| Compound | Space group | Case | experiment | Functional | Remark | Result |
|---|---|---|---|---|---|---|
| niobium indium gallium carbide Nb4InGaC2 | P-6m2 | - | - | r2SCAN+SOC | - | density of states within about 0.4 eV of the Fermi level 0.402 states/eV per atom |
| Mn3Si | Fm-3m | - | a = 5.72 Å (D0_3) | r²SCAN | - | lattice constant a 5.572 Å; mean distance to the nearest neighbour 2.413 Å; mean distance from Si to its 8 nearest neighbours 2.413 Å |
| Cs2HOCl (010) | P21/m | 9.3 Å slab | - | TASK | doubtful: the result may have an error that comes from the set-up or the analysis | computed band gap 4.8 eV |
| Sc2SiS | - | thin film exposing the (11-20) face, ~7 Å slab cut parallel to the {110} planes of the cubic parent structure | - | rev-vdW-DF2 | - | work function 4.1 eV |
| intermetallic SrCa8Pd6 | R-3 | - | - | rev-vdW-DF2 | - | density of states within about 0.4 eV of the Fermi level 0.450 states/eV per atom |
| magnesium vanadium oxide MgVO3 | Cmcm | Ir_V center, 1 in every 6 substituted | - | HSEsol | - | computed widest gap near the Fermi level 2.537 eV; computed gap between filled and empty levels 2.537 eV; net spin moment of the cell 4 μB; largest spin moment on one atom 0.772 μB |
| γ′-AlPt3 | - | Ge_Al center, 1 in every 8 substituted | - | GGA-PBEsol | - | substitution energy 1.5 eV |
| calcium nitride (11-20) | P-3m1 | 9.6 Å slab | - | HSE06 | - | ionization potential 3.2 eV |
| intermetallic YAu2Al2 (100) | I4/mmm | 8.2 Å slab | - | r2SCAN+D3(BJ) | - | surface energy 1.7 J/m² |
| 2H-ScCuO2 | P63/mmc | Lu substituting for Sc, 25% Lu | - | HSE06 | - | lattice constant a 3.280 Å; lattice constant c 11.39 Å; mean distance from the doped site to its 6 nearest neighbours 2.193 Å; change in volume per atom 3.730 % |
| indium tin antimonide InSnSb | P63mc | (11-20) slab, 4.2 Å slab | - | PET-MAD-S 1.6 (machine-learned potential) | - | surface energy 0.4 J/m² |
| Cu2Ga4P2SeS3 | C2 | - | - | PET-OMAD-S (machine-learned potential) | - | bulk modulus 79 GPa |
| ScZn2Ge | P4/mmm | neutral H interstitial, 32-atom cell, from the pure elements | - | LDA | doubtful: it includes the strain energy of another functional's geometry | defect formation energy -0.1 eV |
| Sn4Ge11Si | P3m1 | neutral Ge-on-Sn antisite (site 1 of 4), 48-atom cell | - | HSE03 | - | density of states within about 0.4 eV of the Fermi level 0.104 states/eV per atom |
| AlNbO4 | C2/c | - | - | HSE06 | - | computed widest gap near the Fermi level 4.258 eV; computed gap between filled and empty levels 4.258 eV |
| scandium ruthenium phosphide Sc2Ru12P7 | P-6 | neutral v_Sc center (15-fold site), periodic cell with 42 atoms | - | r²SCAN | - | mean outward shift of the defect site's first shell of neighbours 0.001 Å; largest shift of a host atom 0.044 Å |
| alpha-MoO3 | Pnma | - | band gap 3.03 eV (orthorhombic, powder, UV-vis diffuse reflectance) | MVS | - | computed widest gap near the Fermi level 2.240 eV; computed gap between filled and empty levels 2.240 eV |
| calcium iridium aluminum silicide Ca3IrAl3Si2 | - | thin film exposing the (10-10) face, thickness ≈ 12 Å, indices referred to the ordered cell, Mg substituted for the outermost Ca | - | HSEsol+SOC | - | density of states within about 0.2 eV of the Fermi level 0.367 states/eV per atom |
| intermetallic V2Sn | I4/mmm | - | - | LDA | - | density of states within about 0.2 eV of the Fermi level 0.704 states/eV per atom; mean Fermi velocity 3.135 10⁵ m/s |
| intermetallic TaCr2 | Fd-3m | - | - | GAM | - | density of states within about 0.4 eV of the Fermi level 1.065 states/eV per atom |
| GeSiC (010) | Cm | 5.0 Å slab | - | GGA-PBEsol | - | surface energy 1.3 J/m² |
| intermetallic Fe2Pt3Al (010) | Cmmm | 11.7 Å slab | - | GGA-PBEsol | - | mean distance to the nearest neighbour 2.588 Å; distance between the film's outermost nuclei 9.877 Å; shortest distance between two atoms 2.540 Å |
| Sn2GeSi | P21/m | - | - | r²SCAN | doubtful: the gap is so narrow that the bands may be inverted | mean electron mass 0.08 electron masses |
| Cu2Sb-type manganese aluminum germanide | - | Mg_Al center, 1 in every 8 substituted | - | GGA-PBEsol | - | density of states within about 0.4 eV of the Fermi level 0.520 states/eV per atom; spin polarisation near the Fermi level -29.30 %; net spin moment of the cell 14.86 μB; largest spin moment on one atom 1.958 μB |